Compound & Space group & System & Functional & Remark & Result & measured \\
\hline
VCs2I5Br & No. 107 & - & SevenNet-0 (machine-learned potential) & doubtful: it relaxed to a cell whose proportions differ from the given one's by over 8% & volume 46 Å³ per atom & - \\
Ir6AgRh & No. 123 & - & DFT-r2SCAN & - & volume 14 Å³ per atom & - \\
MgCd4STe4 & No. 8 & - & DFT-PBEsol & - & mean electron mass 0.09 electron masses & - \\
CoFe4Se8 & No. 12 & - & PET-OMat-S (machine-learned potential) & - & lowest optical phonon at the zone centre (negative if imaginary) 69.94 cm⁻¹ & - \\
Ni12CoMn3 & No. 123 & - & DFT-r2SCAN & - & net moment 1.3 μB per atom & - \\
AlMn2B2 MAB phase & - & - & PET-OMat-S (machine-learned potential) & - & volume 9 Å³ per atom & volume = 9.35 Å³/atom (diffraction) \\
ZnCaSr4 & No. 123 & biaxially strained by -1.2% in the (001) plane & optPBE-vdW & - & volume 43 Å³ per atom & - \\
CuSiO3 & No. 51 & biaxially strained by -0.8% in the (001) plane & mBEEF & not the ground state; doubtful & mean electron mass 2.53 electron masses & - \\
Sr2CdH6 & I4/mmm & - & WC & - & lowest optical phonon at the zone centre (negative if imaginary) 40.08 cm⁻¹ & - \\
W3Se3S2Te & No. 8 & - & r2SCAN+rVV10 & - & mean electron mass 0.59 electron masses & - \\
Cu4CoNb & No. 216 & - & DFT-r2SCAN & - & density of states within about 0.2 eV of the Fermi level 0.365 states/eV per atom & - \\
Ga4B3Sb7 & No. 146 & - & DD-r2SCANH & - & theoretical band gap 1.0 eV & - \\
Sn3Ca2Sr2GeN4 & No. 6 & - & DFT-HSE06 & - & energy of formation -0.5 eV per atom & - \\
Zn3SiSe2F6 & No. 164 & - & SCAN+rVV10 & - & energy of formation -2.1 eV per atom & - \\
CdSn2Pb3S6 & No. 12 & - & DFT-PBEsol & - & mean distance from the Cd site to its 6 nearest neighbours 2.761 Å & - \\
ScLuO3 & No. 161 & - & DFT-PBEsol & - & volume 12 Å³ per atom & - \\
Mn4PAs3 & Pm & +3.6% uniaxial strain along [001], other dimensions held & DFT-r2SCAN & - & net moment 1.1 μB per atom & - \\
MgZn2O3 & P-3m1 & -0.8% biaxial strain in the (0001) plane & DFT-r2SCAN & - & volume 10 Å³ per atom & - \\
SnPbO3 & No. 12 & at a pressure of 6 GPa & PET-OMAD-S (machine-learned potential) & - & volume 14 Å³ per atom & SnPbO3 (Fd-3m) at ambient pressure: volume = 15.39 Å³/atom (diffraction) \\
MgWS4 & P2/c & - & CAM-B3LYP & doubtful & theoretical band gap 2.8 eV & - \\
Co6PtIrSi4 & No. 6 & biaxially strained by +1% in the (001) plane & DFT-PBEsol & - & lattice constant a 5.181 Å; lattice constant b 3.769 Å; lattice constant c 7.001 Å; density 10.37 g/cm³; mean distance to the nearest neighbour 2.293 Å; shortest distance from Ir to its first shell of neighbours 2.407 Å & - \\
Ni2Co7 & No. 162 & - & DFT-PBEsol & - & volume 10 Å³ per atom & - \\
PbGe4O9 & C2 & +3.6% uniaxial strain along [100], other dimensions held & DFT-HSE06 & - & theoretical smallest direct gap 5.365 eV & - \\
Ga5InP6 & No. 25 & under +1.5% shear between [100] and [010] & DFT (LDA) & - & hole mass (harmonic mean over directions) 0.201 m_e & - \\